{"compound": "CsSr10SnSb9", "space_group": "Iba2", "method": "HSE06", "computed band gap [eV]": 0.9}
{"compound": "RaPrCuS3", "space_group": "No. 62", "method": "r2SCAN+rVV10", "remark": "4f levels left out", "computed band gap [eV]": 0.6}
{"compound": "Sc2AsTe", "space_group": "No. 166", "method": "r2SCAN", "computed band gap [eV]": 0.0}
{"compound": "BaHg2Te3", "space_group": "No. 189", "method": "DD-r2SCANH with spin-orbit coupling", "computed band gap [eV]": 1.4}
{"compound": "barium gallate", "space_group": "No. 8", "method": "r2SCANh", "computed band gap [eV]": 4.5}
{"compound": "CuAu-I ordered InGaAs2", "space_group": "P-4m2", "lab value": "Ga0.5In0.5As (alloy): band gap = 0.8 eV (polycrystal, 100 K, direct, n = 5e16 to 2.5e18 cm-3, photoconductivity)", "method": "HSE06", "computed band gap [eV]": 0.6}
{"compound": "AgBiTe2", "space_group": "R-3m", "lab value": "AgBiTe2 (rocksalt (B1), Fm-3m): band gap = 0.3 eV", "method": "HSE06", "computed band gap [eV]": 0.3}
{"compound": "Sc2CO", "space_group": "No. 166", "method": "r2SCAN+rVV10", "computed band gap [eV]": 0.0}
{"compound": "CdZnGe2As4", "space_group": "No. 82", "method": "HSE06", "computed band gap [eV]": 0.7}
{"compound": "AlMoO4", "space_group": "C2/m", "method": "HSE06", "computed band gap [eV]": 2.2}
{"compound": "HfTaCN", "space_group": "P-3m1", "method": "r2SCAN", "computed band gap [eV]": 0.0}
{"compound": "TiTaC2", "space_group": "R-3m", "method": "r2SCAN", "computed band gap [eV]": 0.0}
{"compound": "Li3TaZn2As4", "space_group": "No. 121", "method": "HSEsol", "computed band gap [eV]": 0.8}
{"compound": "gold", "space_group": "No. 229", "lab value": "Au (phase not stated): band gap = 0 eV (a metal, no gap)", "method": "r2SCAN", "computed band gap [eV]": 0.0}
{"compound": "chalcopyrite cadmium silicon arsenide", "lab value": "band gap = 1.6 eV", "method": "HSEsol", "computed band gap [eV]": 1.5}
{"compound": "dioxygen difluoride", "space_group": "No. 5", "method": "PBE0", "computed band gap [eV]": 7.3}
{"compound": "LiMgTi2TaC2O3", "space_group": "No. 156", "method": "r2SCAN", "computed band gap [eV]": 0.0}
{"compound": "cesium perrhenate", "space_group": "No. 216", "method": "PBE0", "computed band gap [eV]": 7.0}
{"compound": "Ba3SiO", "space_group": "Pnma", "lab value": "band gap = 0.62 eV (orthorhombic inverse perovskite, ceramic, 300 K, diffuse reflectance)", "method": "HSE06", "computed band gap [eV]": 0.6}
{"compound": "Rb2PbO3", "space_group": "No. 36", "method": "HSE06+D3", "computed band gap [eV]": 2.9}
{"compound": "Pb2Be4O7", "space_group": "No. 186", "method": "PBEsol", "computed band gap [eV]": 2.4}
{"compound": "orthorhombic PdSe2", "space_group": "Pbca", "lab value": "band gap = 0.4 eV (powder, resistivity)", "method": "r2SCAN+rVV10", "computed band gap [eV]": 0.0}
{"compound": "Mo3N4", "space_group": "No. 58", "method": "PBEsol", "computed band gap [eV]": 0.0}
{"compound": "AuS", "space_group": "C2/m", "method": "HSE06", "computed band gap [eV]": 1.0}